Calculated properties

Task: estimate the r2SCAN+rVV10 result for GeSc2Te4 (space group R-3m) (+1.5% biaxial strain in the (0001) plane, other dimensions held).
Answer: ΔE vs. the undeformed cell 3.967 meV/atom and mean in-plane stress σ_∥ (positive = tensile) 1.408 GPa

Task: estimate the r²SCAN result for PtRuAl2 (space group Fm-3m).
Answer: V/N 13.6 Å^3/atom

Q: What does LDA give for RbBiSeTe (space group R3m)?
A: The E_f is -0.69 eV/atom.

Task: estimate the PET-OMAD-S (machine-learned potential) result for ordered Be2Ge0.5Sn0.5 (space group R-3m).
Answer: V/N 14.3 Å^3/atom

Q: What does HSEsol give for GaAl2N3 (space group Imm2)?
A: The calculated band gap E_g is 4.45 eV.
As measured, GaAl2N3 (alloy, P63mc) has a band gap of 4.87 eV (film, optical transmittance and reflectance).

Task: estimate the r2SCAN+rVV10+SOC result for Lu2RuNi3 (space group R-3m) ((10-10) biaxial strain, ε = -3.6%).
Answer: N(E) within ~0.2 eV of E_F 0.861 states/eV per atom

Task: estimate the LDA result for PdNiSi4 (space group R-3m).
Answer: V/N 14.2 Å^3/atom

Q: What does PBEsol give for Zr2Fe2Al (space group Immm) (+3% [100] uniaxial strain, lateral dimensions fixed)?
A: The N(E) within ~0.2 eV of E_F is 0.764 states/eV per atom, the ΔE vs. the undeformed cell is 9.307 meV/atom and the uniaxial normal stress (compression negative) is 6.178 GPa.

Task: estimate the PBEsol result for SrPtP (space group P-6m2).
Answer: N(E) within ~0.2 eV of E_F 0.421 states/eV per atom and ⟨v_F⟩ 6.630 10⁵ m/s

Q: What does MACE-MPA-0 (machine-learned potential) give for bismuth antimonate (BiSbO4) (space group Cm) (remark: without LO-TO splitting)?
A: The maximum zone-center phonon frequency (no LO-TO splitting) is 699 cm-1.
In the lab, BiSbO4 (C2/c) shows a highest zone-centre phonon of 783 cm⁻¹ (powder, Raman).

Q: What does PET-OMAD-S (machine-learned potential) give for gallium(III) arsenide (GaAs) (space group P6_3/mmc)?
A: The energy relative to zinc blende is 287.6 meV/atom.

Task: estimate the PBEsol result for ordered Sn0.5Si0.5As (space group I-42d).
Answer: lowest ω_opt(Γ) (< 0 if imaginary) 31.93 cm-1

Task: estimate the PBEsol result for TiRh2Ge2 (space group I4/mmm) ((001) biaxial strain, ε = +2%) (remark: without LO-TO splitting).
Answer: maximum zone-center phonon frequency (no LO-TO splitting) 342 cm-1

Task: estimate the vdW-DF2 result for AgSnSb (space group F-43m) (+2.25% axial strain in the [001] direction) (remark: without LO-TO splitting).
Answer: maximum zone-center phonon frequency (no LO-TO splitting) 83 cm-1

Task: estimate the HSE06 result for LuNbO4 (space group Pban).
Answer: calculated band gap E_g 5.26 eV

Task: estimate the r²SCAN result for BaSrPdAg (space group F-43m).
Answer: V/N 29.5 Å^3/atom

Q: What does r²SCAN give for Zr2AgGa (space group Fm-3m)?
A: The E_f is -0.32 eV/atom.

Q: What does PBEsol give for cubic strontium titanium oxide (space group Pm-3m)?
A: The V/N is 11.8 Å^3/atom.
In the lab, SrTiO3 (Pm-3m) shows a volume of 11.91 Å³/atom (diffraction).

Q: What does WC give for GeSi3C3Sn (space group Cm) (+1% biaxial strain in the (010) plane)?
A: The calculated band gap E_g is 0.00 eV.

Task: estimate the HSE06+D3(BJ) result for V2MoS5Te (space group P3m1).
Answer: N(E) within ~0.2 eV of E_F 0.086 states/eV per atom, spin polarization around the Fermi energy 17.53 % and largest single-site spin moment (m_max) 1.270 μB

Task: estimate the r²SCAN result for SnGe2 (space group C2/m).
Answer: N(E) within ~0.4 eV of E_F 0.069 states/eV per atom

Q: What does r²SCAN give for MgZn2O3 (space group P3m1) (15 GPa)?
A: The ΔV/V_0 is -8.322 %.

Q: What does PBEsol give for Ti4SnC2Se (space group P-6m2)?
A: The N(E) within ~0.2 eV of E_F is 0.434 states/eV per atom, the Voigt–Reuss–Hill shear modulus is 110.3 GPa, the Hill Young's modulus E_H is 268.2 GPa, the elastic modulus C11 is 293.9 GPa, the elastic modulus C12 is 90.53 GPa and the elastic modulus C13 is 86.57 GPa.

Q: What does HSE12s+SOC give for Ag4CaP2 (space group R-3m)?
A: The V/N is 19.1 Å^3/atom.